According to PBEsol, CdHe2TiF6 (Fm-3m) (remark: without LO-TO splitting) has a top optical phonon of 653 cm-1.

According to PET-OMAD-S (machine-learned potential), Mg2Cd3S4Se (R3m) (remark: without LO-TO splitting) has a top optical phonon of 367 cm-1.

At the r²SCAN level, Zr2IrCo3 (R-3m) (remark: without LO-TO splitting) shows a top optical phonon of 296 cm-1.

According to r²SCAN, Li2PbGeS3Se (Cm) (-2% biaxial strain in the (010) plane) (remark: without LO-TO splitting) has a top optical phonon of 395 cm-1.

According to r²SCAN, intermetallic TiFe2Co2Au (Imm2) (+2% biaxial strain in the (001) plane) (remark: doubtful; without LO-TO splitting) has a top optical phonon of 320 cm-1.

When unstrained YVO4 (I41/a) is measured, the highest zone-centre phonon is 829 cm⁻¹ (Raman). At the r²SCAN level, scheelite-type YVO4 (-3% biaxial strain in the (100) plane, other dimensions held) (remark: without LO-TO splitting) shows a top optical phonon of 882 cm-1.

Experimentally, TiFeO3 (ilmenite, R-3) has a highest zone-centre phonon of 681.7 cm⁻¹ (300 K, Raman spectroscopy). According to SevenNet-0 (machine-learned potential), LiNbO3-type TiFeO3 (remark: without LO-TO splitting) has a top optical phonon of 687 cm-1.

According to r²SCAN, intermetallic VPd3 (Pm-3m) (+0.8% biaxial strain in the (111) plane) (remark: not the ground state; without LO-TO splitting) has a top optical phonon of 209 cm-1.

According to PBEsol, the potassium sodium calcium hydride KNa2CaH5 (Immm) (remark: without LO-TO splitting) has a top optical phonon of 1453 cm-1.

According to PET-OMAD-S+D3(BJ) (machine-learned potential), Ag2In2TeSe3 (C2) (remark: without LO-TO splitting) has a top optical phonon of 212 cm-1.

At the r²SCAN level, the rubidium magnesium cesium fluoride RbMgCsF4 (I4mm) (on the lattice of RbMgTlF4) (remark: without LO-TO splitting) shows a top optical phonon of 459 cm-1.

According to PBEsol, AgCuCdGeSe4 (I-4) (remark: without LO-TO splitting) has a top optical phonon of 257 cm-1.

At the rVV10 level, TiPt2S5Se (P3m1) (remark: without LO-TO splitting) shows a top optical phonon of 324 cm-1.

At the HSE06 level, intermetallic TaAu (P4/nmm) (remark: without LO-TO splitting) shows a top optical phonon of 146 cm-1.

At the PBEsol level, YSi2 (P6/mmm) (+1.2% uniaxial strain along [1-100]) (remark: without LO-TO splitting) shows a top optical phonon of 429 cm-1.

At the PBEsol level, the beryllium zinc telluride BeZn2Te3 (P3m1) (at 2 GPa) (remark: without LO-TO splitting) shows a top optical phonon of 485 cm-1.

According to r²SCAN, ZnSiSe3 (R-3) (remark: without LO-TO splitting) has a top optical phonon of 412 cm-1.

At the r²SCAN level, intermetallic AuIn2 (Fm-3m) (-0.75% uniaxial strain along [110]) (remark: without LO-TO splitting) shows a top optical phonon of 119 cm-1.

At the r²SCAN level, the francium lithium chloride Fr2Li3Cl5 (C2/m) (remark: without LO-TO splitting) shows a top optical phonon of 387 cm-1.

According to PBEsol, the cadmium aluminum bismuth selenide CdAlBiSe (R3m) (remark: without LO-TO splitting) has a top optical phonon of 331 cm-1.

At the PBEsol level, thortveitite-type Sc2Si2O7 (+2.4% biaxial strain in the (001) plane) (remark: without LO-TO splitting) shows a top optical phonon of 1099 cm-1.

At the HSE06 level, ScZr2N (Cmmm) (remark: without LO-TO splitting) shows a top optical phonon of 600 cm-1.

At the PBEsol level, intermetallic SrNiAgGa (R3m) (remark: without LO-TO splitting) shows a top optical phonon of 211 cm-1.

At the PET-MAD-S 1.6 (machine-learned potential) level, the magnesium silver tin selenide MgAg2SnSe4 (P-42m) (-3% uniaxial strain along [001]) (remark: without LO-TO splitting) shows a top optical phonon of 283 cm-1.

According to r²SCAN, Zr3Ge3N8 (R-3m) (remark: without LO-TO splitting) has a top optical phonon of 845 cm-1.

According to PBEsol, the sodium niobium oxide NaNbO3 (P4mm) (remark: without LO-TO splitting) has a top optical phonon of 646 cm-1.

When unstrained BaZrO3 (cubic perovskite, Pm-3m) is measured, the highest zone-centre phonon is 520 cm⁻¹ (ceramic, IR spectroscopy). According to r2SCAN+D3(BJ)-ATM, cubic BaZrO3 (Pm-3m) (+4.5% shear strain between [110] and [001]) (remark: without LO-TO splitting) has a top optical phonon of 517 cm-1.

According to LDA, the lead selenide PbSe2 (P42/mnm) (remark: without LO-TO splitting) has a top optical phonon of 164 cm-1.

At the r²SCAN level, Cs2SeI4 (I4/mmm) (+3% biaxial strain in the (001) plane) (remark: without LO-TO splitting) shows a top optical phonon of 136 cm-1.

According to PBEsol, hexagonal Ni3N (remark: without LO-TO splitting) has a top optical phonon of 638 cm-1.

According to PBEsol, CaIn2Se4 (I422) (remark: without LO-TO splitting) has a top optical phonon of 243 cm-1.

According to PET-OMAD-S (machine-learned potential), MoPt2-type WPt2 (at 12 GPa) (remark: without LO-TO splitting) has a top optical phonon of 203 cm-1.